Calculated properties

Ga1 N1 (P63/mmc, No. 194) was studied in rVV10, where its volume equals 16.0 Å³/atom. Experiment gives Ga1 N1 (P63mc) a volume of 11.52 Å³/atom (diffraction).
Ni1 Si4 Ti3 (Pm, No. 6) was studied in PET-OMat-S (machine-learned potential), where its formation energy equals -0.54 eV/atom.
Within DFT (PBEsol), Cd2HgTe3 (P3m1) (+0.75% shear strain between [1-100] and [11-20]) is found to have an energy relative to the unstrained cell of 0.047 meV/atom and a shear stress of 0.085 GPa.
Ba2 O6 Sn1 Ti1 (Fm-3m, No. 225) was studied in DFT (PBEsol), where its density equals 6.672 g/cm³, its mean distance to the nearest neighbour equals 2.166 Å, its lattice constant a equals 8.117 Å and its mean distance from the Ba site to its 12 nearest neighbours equals 2.870 Å.
Within DFT (PBEsol), SnSi5 (P3m1) is found to have a formation energy of 0.10 eV/atom.
cuprite-type Ag2O (Pn-3m, No. 224) was studied in hybrid DFT (HSE06), where its calculated smallest direct gap equals 1.283 eV. As measured, it has a band gap of 1.2 eV (approximate value).
B1 In1 N1 Sb1 (R3m, No. 160) was studied in PET-OMat-S (machine-learned potential) (remark: without LO-TO splitting), where its highest zone-center phonon equals 861 cm-1.
Within GW (G0W0@PBE), wurtzite AlSb (+2.4% isotropic strain within the (11-20) plane) is found to have a calculated band gap of 1.30 eV. In the lab, unstrained AlSb (zincblende, F-43m) shows a band gap of 1.65 eV.
Within DFT (PBEsol), CuAu-I-type PtMn (remark: not the ground state; doubtful) is found to have a formation energy of -0.25 eV/atom.
α-PbO2-type MgH2 was studied in WC, where its energy relative to the rutile structure equals -3.88 meV/atom.
Al2 In1 N3 (Cc, No. 9) (-1.5% isotropic strain within the (010) plane) was studied in LAK, where its calculated band gap equals 2.97 eV.
C (Fd-3m, No. 227) was studied in revTPSS, where its bulk modulus equals 441 GPa. In experiments on it, the bulk modulus is 435 GPa (diamond).
Within DFT (PBEsol), Sn5Ge11 (P3m1) is found to have a volume of 26.3 Å³/atom.
TiSiO4 (Cmmm) was studied in PW91+U, where its lowest optical phonon at the zone centre (negative if imaginary) equals 168.1 cm⁻¹ and its mean electronic relative permittivity equals 5.215.
NaAgO (F-43m) (-1% biaxial strain in the (001) plane) was studied in DFT (PBEsol), where its density equals 5.680 g/cm³, its mean distance to the nearest neighbour equals 2.407 Å, its shortest distance from Na to its first shell of neighbours equals 2.407 Å, its longest distance from Na to its first shell of neighbours equals 2.407 Å and its strain normal to the (001) plane equals 0.576 %.
Within MACE-MPA-0 (machine-learned potential), C5 Nb2 Si3 (R3m, No. 160) (remark: without LO-TO splitting) is found to have a highest zone-center phonon of 769 cm-1.
Within PET-OMat-S (machine-learned potential), Al4P2AsSb (R3m) (on the lattice of Ga4P2AsSb) (remark: without LO-TO splitting) is found to have a highest zone-center phonon of 420 cm-1.
C4 Mo1 Si2 W1 (P3m1, No. 156) (P3m1 site ordering, fraction of unlike pairs = 20%) was studied in WC, where its calculated band gap equals 0.00 eV.
Mg3 O4 Zn1 (C2/m, No. 12) (+6.75% shear deformation between [100] and [010]) was studied in DFT (PBE), where its calculated smallest direct gap equals 3.526 eV.
Pd2Se3S (P21) (+1% uniaxial strain along [010], other dimensions held) was studied in DFT-LDA (remark: doubtful), where its density of states within about 0.4 eV of the Fermi level equals 0.253 states/eV per atom.
tetragonal PbO was studied in DFT-LDA (remark: doubtful: it includes the strain energy of another functional's geometry), where its energy relative to the Cmce structure equals -37.76 meV/atom.
O5 Sn1 Te1 (Pnma, No. 62) was studied in DFT (PBE), where its volume equals 18.6 Å³/atom.
1T-HfSe2 (-3% isotropic strain within the (0001) plane) was studied in DFT-LDA, where its lowest optical phonon at the zone centre (negative if imaginary) equals 109.7 cm⁻¹.
O1 Sb2 Te2 (P4/nmm, No. 129) was studied in PBE+D4, where its volume equals 26.2 Å³/atom.
Within rSCAN, Mn5Fe3 (I4/mmm) (remark: doubtful) is found to have a density of states within about 0.2 eV of the Fermi level of 1.435 states/eV per atom.
Ga2 In2 S1 Se3 (P3m1, No. 156) (-1% uniaxial strain parallel to [11-20]) was studied in PBE+D3(BJ), where its lowest optical phonon at the zone centre (negative if imaginary) equals 17.84 cm⁻¹.
Cr1 Hf2 N4 Ti1 (P2/m, No. 10) (-1.5% isotropic strain within the (100) plane) was studied in r²SCAN+rVV10, where its magnetic moment equals 0.24 μB/atom.
Within DFT (PBE), CdS (P63/mmc) is found to have a formation energy of -0.46 eV/atom. Measurements on CdS (α, wurtzite, P63mc) find a formation enthalpy of -34.5 kcal/mol, or -0.748 eV/atom (298 K).
Hf2ZrSiO8 (Cmmm) was studied in r²SCAN+rVV10 (remark: doubtful: it includes the strain energy of another functional's geometry), where its formation energy equals -3.57 eV/atom.
NbWSe4 (P-6m2) (-4.5% uniaxial strain along [1-100], other dimensions held) was studied in rVV10, where its calculated band gap equals 0.00 eV.
Within DFT (r2SCAN), Hg1 S6 Zn5 (Pm, No. 6) is found to have a hole mass (harmonic mean over directions) of 0.450 m_e.
Within PBE+D3(BJ), Al6 As1 P5 (P-4m2, No. 115) (at 4 gigapascals) is found to have a volume of 20.0 Å³/atom.